Calculated properties

Compound, Space group, Case, Method, Result, experimental value
Cu4P3Se4, No. 2, -, GW (G₀W₀@r2SCAN), calculated minimum vertical gap between the valence and conduction bands 1.86 eV; calculated Eg^SOC 1.62 eV; calculated direct band gap with SOC 1.86 eV, -
tetragonal lead(II) titanate, No. 99, on the r2SCAN structure, "G₀W₀@r2SCAN, plus r2SCAN's shift by spin-orbit coupling", calculated minimum vertical gap between the valence and conduction bands 4.04 eV, -
ilmenite-type CuVO3, No. 148, -, GW (G₀W₀@r2SCAN), calculated minimum vertical gap between the valence and conduction bands 0.77 eV; quasi-particle pole strength at the valence band top 0.55; renormalisation factor Z at the conduction-band minimum 0.62; calculated Eg^SOC 0.74 eV; calculated direct band gap with SOC 0.77 eV, -
Ag2In2SeS3, C2, -, GW (G₀W₀@r2SCAN), calculated minimum vertical gap between the valence and conduction bands 1.56 eV; calculated Eg^SOC 1.55 eV; calculated direct band gap with SOC 1.55 eV, -
Ag2HgSiSe4, No. 121, -, GW (G₀W₀@r2SCAN), calculated minimum vertical gap between the valence and conduction bands 1.06 eV; calculated Eg^SOC 0.99 eV; calculated direct band gap with SOC 1.01 eV, -
K5UO6, C2/m, -, r2SCAN, calculated minimum vertical gap between the valence and conduction bands 0.34 eV; calculated Eg^SOC 0.22 eV, -
Fe3Al2Si3, P-1, -, GW (G₀W₀@r2SCAN), calculated minimum vertical gap between the valence and conduction bands 0.55 eV; quasi-particle pole strength at the valence band top 0.72; renormalisation factor Z at the conduction-band minimum 0.67, "band gap = 0.18 eV (polycrystal, Arrhenius plot of resistivity)"
Cs8Br4Cl3, No. 12, -, HSE06, calculated minimum vertical gap between the valence and conduction bands 0.83 eV, -
BaBiF6, No. 132, -, HSE06, calculated minimum vertical gap between the valence and conduction bands 1.53 eV; calculated Eg^SOC 1.53 eV, -
cubic pyrochlore silver metaantimonate, -, -, GW (G₀W₀@r2SCAN), calculated minimum vertical gap between the valence and conduction bands 2.74 eV; calculated Eg^SOC 2.61 eV; calculated direct band gap with SOC 2.61 eV, "optical gap = 2.3 eV (at room temperature, by spectroscopic ellipsometry, on a polished pressed pellet), band gap = 2.3 eV (powder, spectroscopic ellipsometry)"
skutterudite CeFe4P12, -, on the r2SCAN structure, G₀W₀@HSE06, calculated minimum vertical gap between the valence and conduction bands 0.74 eV, "band gap = 0.13 eV (filled skutterudite, single crystal, fit to activated behaviour)"
wurtzite zinc monoxide, No. 186, on the r2SCAN structure, "G₀W₀@r2SCAN, plus r2SCAN's shift by spin-orbit coupling", calculated minimum vertical gap between the valence and conduction bands 3.12 eV, "band gap = 3.44 eV (0 K, direct)"